Simulation summary

LaTaO4 [No. 88], (001)-plane biaxial strain: +1.2% by HSE → computed band gap 6.4 eV
Ta2V2Si4SbP3 [No. 107] by SevenNet-0 (machine-learned potential) → shear modulus (Hill average) 45.33 GPa, Young's modulus (Hill average) 124.0 GPa, highest zone-centre vibration of the computed cell 439.1 cm⁻¹, Poisson's ratio (Hill average) 0.368, longitudinal speed of sound in a polycrystal 5.477 km/s, transverse speed of sound in a polycrystal 2.503 km/s
CdSc3O [No. 221] by r²SCAN → density of states within about 0.2 eV of the Fermi level 0.456 states/eV per atom
Cd2GeSiAs4 [No. 121] by r²SCAN → volume 25 Å³ per atom
AgPt7Ge2 [No. 8] by optB86b-vdW → volume 17 Å³ per atom
Sr2Mg3Ga [No. 166] by r²SCAN → computed band gap 0.0 eV
Zr2NiAu [No. 99] by GGA-PBEsol → density of states within about 0.2 eV of the Fermi level 0.680 states/eV per atom, mean Fermi velocity 3.734 10⁵ m/s, shear modulus (Hill average) 54.05 GPa, Young's modulus (Hill average) 143.5 GPa, elastic constant C11 188.1 GPa, elastic constant C12 107.0 GPa
Cu5Sn [F-43m] by LDA → volume 13 Å³ per atom
cubic SrTiO3 [No. 221] by r²SCAN → mean electronic relative permittivity 5.637, long-wavelength refractive index (mean over directions) 2.374, birefringence (extraordinary less ordinary index) 0.000 [expt.: electronic permittivity 6.1 (refractive index squared), refractive index 2.49 (average index); SrTiO3 (phase not stated): size of the birefringence 0.0024 (single crystal, fully 18O-substituted, approximate low-temperature maximum, under 1.40 kV/cm along [110], rotating analyzer)]
TlZrS2Cl [No. 11] by HSE → highest zone-centre vibration of the computed cell 329.1 cm⁻¹
ScAu4 [No. 87], [110] axis strained uniaxially by +2.4% by SG4 → volume 17 Å³ per atom
MgS2O6 [No. 146] by optB88-vdW → lowest optical phonon at the zone centre (negative if imaginary) 125.7 cm⁻¹
PbCdBr2I2 [C2/m], +2.25% shear strain between [010] and [001] by PET-OMat-S+D3(BJ) (machine-learned potential) → energy relative to the unstrained cell 0.588 meV/atom, shear stress 0.244 GPa
Hf2GeN4 [I-42d] by HSE → computed band gap 2.8 eV
Ba3CaSe4 [No. 123], -4.5% axial strain along [110] at fixed cross-section by r²SCAN → static permittivity 18
Pd2Cd5Ag [Cmmm] by r²SCAN (remark: without LO-TO splitting) → top optical phonon 171 cm⁻¹
Ga2AlB2Sb5 [Cm] by HSE → computed smallest direct gap 0.684 eV, hole mass (harmonic mean over directions) 0.162 m_e
Mg7BeSe8 [P3m1] by r2SCANh → computed band gap 3.9 eV
Zn2PBr [No. 122] by PET-OMat-S (machine-learned potential) → bulk modulus 38 GPa
CdPb3Ga4O10 [No. 1] by SevenNet-0 (machine-learned potential) → volume 17 Å³ per atom
Ru [No. 225] by GFN1-xTB (tight binding) → volume 14 Å³ per atom [expt.: Ru (P63/mmc): volume 13.55 Å³/atom (diffraction)]
Sc2PSb [No. 123] by MACE-MPA-0 (machine-learned potential) → lowest optical phonon at the zone centre (negative if imaginary) 82.01 cm⁻¹
Nb2AsP [No. 26] by PET-OMAD-S (machine-learned potential) → volume 17 Å³ per atom
Ga3Al2BAs6 [P3m1], +1.6% biaxial strain in the (0001) plane by HSE → computed smallest direct gap 0.581 eV, energy relative to the unstrained cell 5.854 meV/atom, mean in-plane stress, positive in tension 2.669 GPa